First-principles data

Q: What does PBEsol give for Ni₂CoTa₃Si₃ (P3m1)?
A: The mean atomic volume is 14.9 Å³/atom.

Q: What does HSEsol give for Ti4GaC2O (P-6m2)?
A: The calculated band gap Eg is 0.00 eV.

Task: estimate the GFN1-xTB (tight binding) result for Ge₄SiC₅ (R3m).
Answer: density of states within about 0.2 eV of the Fermi energy 0.172 states/eV per atom

Q: What does SevenNet-0 (machine-learned potential) give for SbSO (I4/mmm)?
A: The mean atomic volume is 17.7 Å³/atom.

Q: What does MACE-MPA-0 (machine-learned potential) give for In₂CuNaSe₄ (I4̄2m)?
A: The bulk modulus B is 39 GPa.

As measured, AuYSi (P63mc) has a volume of 20.03 Å³/atom (diffraction).
Q: What does PET-OMat-S (machine-learned potential) give for AuYSi (P6₃/mmc)?
A: The mean atomic volume is 20.7 Å³/atom.

Task: estimate the HISS result for AlCuTa (Imma).
Answer: ΘD (elastic) 463.2 K

Task: estimate the OFR2 result for Pb₇Si₂C₃ (P3m1).
Answer: density of states within about 0.4 eV of the Fermi energy 0.398 states/eV per atom

Q: What does r2SCAN give for Cu₇Rh₂ (P3̄1m)?
A: The density of states within about 0.2 eV of the Fermi energy is 0.442 states/eV per atom, the G_VRH is 72.36 GPa, the VRH Young's modulus is 192.3 GPa, the C11 is 320.2 GPa, the C12 is 137.7 GPa and the C13 is 112.5 GPa.

Q: What does r2SCAN give for Sn₇Ir₂Ca (I4/mmm)?
A: The mean atomic volume is 23.4 Å³/atom.

Measurements on unstrained MnGa2Se4 (I-4) find an ordered moment of 4.8 μB (for Mn, neutron powder diffraction at 4.2 and 3 K).
Q: What does r2SCAN give for defect chalcopyrite manganese selenogallate (+1% [001] uniaxial strain, lateral dimensions fixed)?
A: The largest atomic spin magnetic moment is 4.387 μ_B, the median optical transition energy is 5.399 eV, the strain energy per atom is 0.459 meV per atom and the stress along the uniaxial loading direction (positive for tension) is 0.579 GPa.

Task: estimate the r2SCAN result for BiInPd₂Zr₂ (I4̄2d).
Answer: a 6.418 Å, cell parameter along the c axis 12.88 Å, volumetric mass density 9.002 g cm⁻³ and nearest-neighbor distance averaged over all atoms 2.749 Å

Q: What does PBEsol give for 2H-TaLiSe₂ (P6₃/mmc)?
A: The mean atomic volume is 17.6 Å³/atom.

Q: What does rev-vdW-DF2 give for Bi₂SrO₄ (C2/m) (-1% (100) biaxial strain)?
A: The strain energy per atom is 1.165 meV per atom and the ⟨σ∥⟩ (tension positive) is -0.794 GPa.

Task: estimate the HSE06 result for Hf₃Sb₄ (I4/mmm).
Answer: calculated band gap Eg 0.00 eV

Task: estimate the HSE06 result for Mn3FePt4 (P4/mmm) (remark: not the ground state).
Answer: calculated band gap Eg 0.00 eV

Task: estimate the Stillinger-Weber (force field) result for CdZn₅S₂Se₄ (P1).
Answer: G_VRH 33.03 GPa, VRH Young's modulus 86.06 GPa, isotropic Poisson ratio (VRH) 0.303, polycrystalline longitudinal elastic wave velocity vl 4.827 km/s, polycrystalline transverse sound velocity 2.568 km/s and ΘD (elastic) 302.0 K

Task: estimate the PBEsol result for Mg14Si5O24 (Pbam) (+2% biaxial strain in the (001) plane).
Answer: strain energy per atom 7.705 meV per atom and ⟨σ∥⟩ (tension positive) 6.106 GPa

Task: estimate the BEEF-vdW result for Ir3B2 (Imma) (-1.5% uniaxial strain along [001]).
Answer: calculated band gap Eg 0.00 eV

Q: What does PBEsol give for IrRb₂Br₅ (P4/mmm)?
A: The density of states within about 0.2 eV of the Fermi energy is 0.766 states/eV per atom.

Q: What does r2SCAN give for Al₄NiTi (P2/c)?
A: The density of states within about 0.4 eV of the Fermi energy is 0.571 states/eV per atom and the energy relative to the ordered F222 structure is -87.22 meV per atom.

Task: estimate the PBEsol result for Zn₅Ag (Cmmm).
Answer: density of states within about 0.2 eV of the Fermi energy 0.288 states/eV per atom and relative energy vs. the P6̄2m polymorph 44.33 meV per atom

Task: estimate the PBEsol result for Y5P4S (Immm).
Answer: volumetric mass density 4.595 g cm⁻³, nearest-neighbor distance averaged over all atoms 2.767 Å, a 3.947 Å, lattice parameter b 5.575 Å, cell parameter along the c axis 19.72 Å and avg. NN distance at the Y site (6 neighbors) 2.789 Å

Task: estimate the optB88-vdW result for Bi₂Pb₇ (P3̄1m) (-2.4% (0001) biaxial strain) (remark: doubtful: the k-mesh, or the interpolation on it, may be too coarse).
Answer: density of states within about 0.2 eV of the Fermi energy 0.662 states/eV per atom